We ran PET-MAD-S 1.6 (machine-learned potential) on LaPd2As2 in I4/mmm (+4.5% biaxial strain in the (001) plane, other dimensions held) and found that its energy relative to the unstrained cell is 49.79 meV/atom and its mean in-plane stress, positive in tension is 8.573 GPa.
When CaIPSr in P4/mmm, no. 123 is calculated with WC, the elastic constant C33 is 130.4 GPa and the elastic constant C44 is 15.97 GPa.
When Sb2SrZr in R-3m, no. 166 is calculated with PET-MAD-S 1.6 (machine-learned potential), the bulk modulus is 53 GPa.
When CdHg4Se5 in I-4m2 is calculated with DFT-PBE, the density is 7.100 g/cm³, the mean distance to the nearest neighbour is 2.707 Å, the lattice constant a is 4.432 Å, the lattice constant c is 31.19 Å and the mean distance from the Hg site to its 4 nearest neighbours is 2.714 Å.
We ran DFT-PBE on Li2S4SnSr in I-42m, no. 121 (+2.4% uniaxial deformation along [100], cell otherwise fixed) and found that its electron effective mass is 0.46 electron masses.
We ran DFT-PBEsol on a two-dimensional crystal of WTe2 (tungsten ditelluride) (+1% equibiaxial in-plane strain) and found that its lowest optical phonon at the zone centre (negative if imaginary) is 121.8 cm⁻¹.
We ran PET-OMAD-S (machine-learned potential) on AlTc2 in I4/mmm, no. 139 (remark: without LO-TO splitting) and found that its highest zone-center phonon is 353 cm⁻¹.
We ran hybrid DFT (HSE06) on a two-dimensional crystal of BiSScTe2 (+1% equibiaxial in-plane strain) and found that its computed smallest direct gap is 1.398 eV.
We ran MS2 on Al2GaP3 in Cmc21, no. 36 (Cmc21 ordered phase, 33% dissimilar pairs) (remark: doubtful: it includes the strain energy of another functional's geometry) and found that its energy relative to the Cm order is -0.096 meV/atom.
When Ag2W3O9 in P-3m1 is calculated with PET-OMAD-S (machine-learned potential) (remark: without LO-TO splitting), the highest zone-center phonon is 864 cm⁻¹.
We ran DFT-PBEsol on LaLiO2 in R-3m, no. 166 and found that its lowest optical phonon at the zone centre (negative if imaginary) is -110.6 cm⁻¹.
We ran PW91 on BiFeKLaO6 in F-43m, no. 216 and found that its computed band gap is 0.00 eV.
We ran DFT (LDA) on hcp cobalt in P63/mmc, no. 194 (+2% uniaxial deformation along [0001], cell otherwise fixed) and found that its density of states within about 0.2 eV of the Fermi level is 0.924 states/eV per atom, its mean Fermi velocity is 3.564 10⁵ m/s, its spin polarisation near the Fermi level is -55.61 % and its largest spin moment on one atom is 1.545 μB. As measured, unstrained Co (P63/mmc) has an ordered moment of 1.71 μB (powder, for Co).
We ran GLLB-SC on Si2GeO6 in C2 and found that its electron effective mass is 0.60 electron masses.
We ran WC on MgTi11Si8 in P4/m (-1.6% biaxial strain in the (001) plane) and found that its density of states within about 0.4 eV of the Fermi level is 0.750 states/eV per atom.
When Br2FNa in P4/mmm, no. 123 is calculated with hybrid DFT (HSE06), the computed smallest direct gap is 1.807 eV.
We ran MACE-MPA-0 (machine-learned potential) on m-hafnium oxide (-1.2% (001) biaxial strain) and found that its volume is 11.6 Å³ per atom. In experiments on unstrained HfO2 (P21/c), the volume is 11.53 Å³/atom (diffraction).
We ran PBE+D3(BJ) on GaIn3Se4 in P3m1, no. 156 (+2% uniaxial strain parallel to [11-20]) and found that its mean transverse strain is -0.511 %.
We ran DFT-PBE on InN2Sc in R3m, no. 160 and found that its computed smallest direct gap is 1.276 eV.
When Cu2ZnSnS4 (CZTS) in I-4, no. 82 (+3% uniaxial strain parallel to [100]) is calculated with DFT-PBE (remark: doubtful: the gap is so narrow that the bands may be crossed or inverted), the computed band gap is 0.04 eV.
When Co4NiSi10 in I4/m, no. 87 (-2.25% (001) biaxial strain) is calculated with PET-OMat-S (machine-learned potential), the energy relative to the unstrained cell is 8.517 meV/atom and the mean in-plane stress, positive in tension is -4.523 GPa.
We ran DFT-PBE on Ca2ScNbO6 in Pmm2 (on the lattice of Sr2ScNbO6) and found that its computed smallest direct gap is 2.450 eV.
We ran DFT-PBE on LiSbTe2 in R-3m, no. 166 and found that its volume is 28.8 Å³ per atom.
We ran DFT-PBEsol on fluorite thorium dioxide (-1% (001) biaxial strain) (remark: doubtful) and found that its electron effective mass is 1.39 electron masses.
When rock-salt sodium fluoride (sheared by +1.5% between the [001] and [110] axes) is calculated with DFT-PBEsol, the computed band gap is 5.88 eV. As measured, unstrained NaF (Fm-3m) has a band gap of 11.5 eV (approximate value).
We ran DFT-PBE on Au3Cu in Pm-3m, no. 221 and found that its volume is 16.8 Å³ per atom. Experiment gives it a volume of 15.76 Å³/atom (diffraction).
When Al2Au3Ni3 in R3m, no. 160 (under 20 GPa) is calculated with DFT-PBE, the density of states within about 0.2 eV of the Fermi level is 0.495 states/eV per atom.
We ran r2SCAN+rVV10 on MnB2 in P6/mmm and found that its magnetic moment is 0.00 μB per atom. As measured, it has a saturation moment per atom of 0.0633 μB (AlB2 type).
We ran revPBE on InTe (indium monotelluride) in Fm-3m, no. 225 (-1% (001) biaxial strain) and found that its density of states within about 0.2 eV of the Fermi level is 0.423 states/eV per atom.
We ran DFT-PBEsol on beta-diniobium nitride and found that its formation energy is -1.11 eV per atom. Experiment gives it a formation enthalpy of -255.6 kJ/mol (298.15 K, combustion bomb calorimetry).
We ran hybrid DFT (HSE06) on rutile TiO2 in P42/mnm and found that its computed smallest direct gap is 3.402 eV. In the lab, it shows a smallest direct gap of 3.2 eV (rutile).
When CdPbSSe in R3m, no. 160 (+2% uniaxial strain parallel to [0001]) is calculated with DFT-PBEsol, the energy relative to the unstrained cell is 1.748 meV/atom and the uniaxial stress, positive in tension is 1.183 GPa.